Computed values

Experiment gives AlTaO4 (C2/m) a thermal conductivity of 3.9 W/(m K) (polycrystal, 94.5% dense, 298 K, laser flash with DSC heat capacity). Calculations on aluminum tantalate (No. 14) (temperature: 300) with Boltzmann equation in PET-MAD, on a structure that the potential relaxed and DFT didn't yield an average phonon thermal conductivity at 300 K from Boltzmann transport with an ML potential of 9.00 W/(m K), a lattice contribution to the thermal conductivity at 300 K, maximum over all directions (Boltzmann transport, machine-learnt potential) of 11.82 W/(m K), a lowest directional lattice thermal conductivity at 300 K from the Boltzmann transport equation with a machine-learning interatomic potential of 7.20 W/(m K), a κL,max/κL,min at 300 K (MLIP, BTE) of 1.64, a directionally averaged lattice thermal conductivity κL of the isotopically pure crystal at 300 K from the phonon BTE with an ML potential of 9.00 W/(m K) and an average phonon linewidth-to-frequency ratio at 300 K from the Boltzmann transport equation with a machine-learned interatomic potential of 2.9 %. With Boltzmann equation in PET-MAD, on a structure that the potential relaxed and DFT didn't, we obtain for Cs2Cd3Te4 (No. 72) (temperature: 300) an average phonon thermal conductivity at 300 K from Boltzmann transport with an ML potential of 0.42 W/(m K), a lattice contribution to the thermal conductivity at 300 K, maximum over all directions (Boltzmann transport, machine-learnt potential) of 0.47 W/(m K), a lowest directional lattice thermal conductivity at 300 K from the Boltzmann transport equation with a machine-learning interatomic potential of 0.33 W/(m K), a κL,max/κL,min at 300 K (MLIP, BTE) of 1.41, a directionally averaged lattice thermal conductivity κL of the isotopically pure crystal at 300 K from the phonon BTE with an ML potential of 0.42 W/(m K) and an average phonon linewidth-to-frequency ratio at 300 K from the Boltzmann transport equation with a machine-learned interatomic potential of 4.6 %. Calculations on lanthanum tungsten nitride (No. 161) (temperature: 300) with Boltzmann equation in PET-MAD, on a structure that the potential relaxed and DFT didn't yield an average phonon thermal conductivity at 300 K from Boltzmann transport with an ML potential of 9.30 W/(m K), a lattice contribution to the thermal conductivity at 300 K, maximum over all directions (Boltzmann transport, machine-learnt potential) of 9.74 W/(m K), a lowest directional lattice thermal conductivity at 300 K from the Boltzmann transport equation with a machine-learning interatomic potential of 8.40 W/(m K), a κL,max/κL,min at 300 K (MLIP, BTE) of 1.16, a directionally averaged lattice thermal conductivity κL of the isotopically pure crystal at 300 K from the phonon BTE with an ML potential of 9.31 W/(m K) and an average phonon linewidth-to-frequency ratio at 300 K from the Boltzmann transport equation with a machine-learned interatomic potential of 1.8 %. Calculations on K3Ca2Sb3 (No. 108) (temperature: 300) with Boltzmann equation in PET-MAD, on a structure that the potential relaxed and DFT didn't yield an average phonon thermal conductivity at 300 K from Boltzmann transport with an ML potential of 0.48 W/(m K), a lattice contribution to the thermal conductivity at 300 K, maximum over all directions (Boltzmann transport, machine-learnt potential) of 0.55 W/(m K), a lowest directional lattice thermal conductivity at 300 K from the Boltzmann transport equation with a machine-learning interatomic potential of 0.34 W/(m K), a κL,max/κL,min at 300 K (MLIP, BTE) of 1.59, a directionally averaged lattice thermal conductivity κL of the isotopically pure crystal at 300 K from the phonon BTE with an ML potential of 0.48 W/(m K) and an average phonon linewidth-to-frequency ratio at 300 K from the Boltzmann transport equation with a machine-learned interatomic potential of 6.8 %. With Boltzmann equation in PET-MAD, on a structure that the potential relaxed and DFT didn't, we obtain for Lu2O2Te (No. 139) (temperature: 300) an average phonon thermal conductivity at 300 K from Boltzmann transport with an ML potential of 10.46 W/(m K), a lattice contribution to the thermal conductivity at 300 K, maximum over all directions (Boltzmann transport, machine-learnt potential) of 13.82 W/(m K), a lowest directional lattice thermal conductivity at 300 K from the Boltzmann transport equation with a machine-learning interatomic potential of 3.75 W/(m K), a κL,max/κL,min at 300 K (MLIP, BTE) of 3.69, a directionally averaged lattice thermal conductivity κL of the isotopically pure crystal at 300 K from the phonon BTE with an ML potential of 10.61 W/(m K) and an average phonon linewidth-to-frequency ratio at 300 K from the Boltzmann transport equation with a machine-learned interatomic potential of 1.1 %. Calculations on K2TiO3 (Cmcm) (temperature: 300) with Boltzmann equation in PET-MAD (on a structure that the potential relaxed and DFT didn't) yield an average phonon thermal conductivity at 300 K from Boltzmann transport with an ML potential of 2.70 W/(m K), a lattice contribution to the thermal conductivity at 300 K, maximum over all directions (Boltzmann transport, machine-learnt potential) of 4.80 W/(m K), a lowest directional lattice thermal conductivity at 300 K from the Boltzmann transport equation with a machine-learning interatomic potential of 1.50 W/(m K), a κL,max/κL,min at 300 K (MLIP, BTE) of 3.14, a directionally averaged lattice thermal conductivity κL of the isotopically pure crystal at 300 K from the phonon BTE with an ML potential of 2.70 W/(m K) and an average phonon linewidth-to-frequency ratio at 300 K from the Boltzmann transport equation with a machine-learned interatomic potential of 4.7 %. With Boltzmann equation in PET-OMAD (on a structure that the potential relaxed and DFT didn't), we obtain for chalcopyrite BeSiAs2 (I-42d) (temperature: 300) an average phonon thermal conductivity at 300 K from Boltzmann transport with an ML potential of 100.1 W/(m K), a lattice contribution to the thermal conductivity at 300 K, maximum over all directions (Boltzmann transport, machine-learnt potential) of 100.4 W/(m K), a lowest directional lattice thermal conductivity at 300 K from the Boltzmann transport equation with a machine-learning interatomic potential of 99.9 W/(m K), a κL,max/κL,min at 300 K (MLIP, BTE) of 1.00, a directionally averaged lattice thermal conductivity κL of the isotopically pure crystal at 300 K from the phonon BTE with an ML potential of 100.8 W/(m K) and an average phonon linewidth-to-frequency ratio at 300 K from the Boltzmann transport equation with a machine-learned interatomic potential of 0.2 %. Calculations on RbSbO3 (Fd-3m) (temperature: 300) with Boltzmann equation in PET-MAD, on a structure that the potential relaxed and DFT didn't yield an average phonon thermal conductivity at 300 K from Boltzmann transport with an ML potential of 2.37 W/(m K), a lattice contribution to the thermal conductivity at 300 K, maximum over all directions (Boltzmann transport, machine-learnt potential) of 2.37 W/(m K), a lowest directional lattice thermal conductivity at 300 K from the Boltzmann transport equation with a machine-learning interatomic potential of 2.37 W/(m K), a κL,max/κL,min at 300 K (MLIP, BTE) of 1.00, a directionally averaged lattice thermal conductivity κL of the isotopically pure crystal at 300 K from the phonon BTE with an ML potential of 2.38 W/(m K) and an average phonon linewidth-to-frequency ratio at 300 K from the Boltzmann transport equation with a machine-learned interatomic potential of 5.8 %.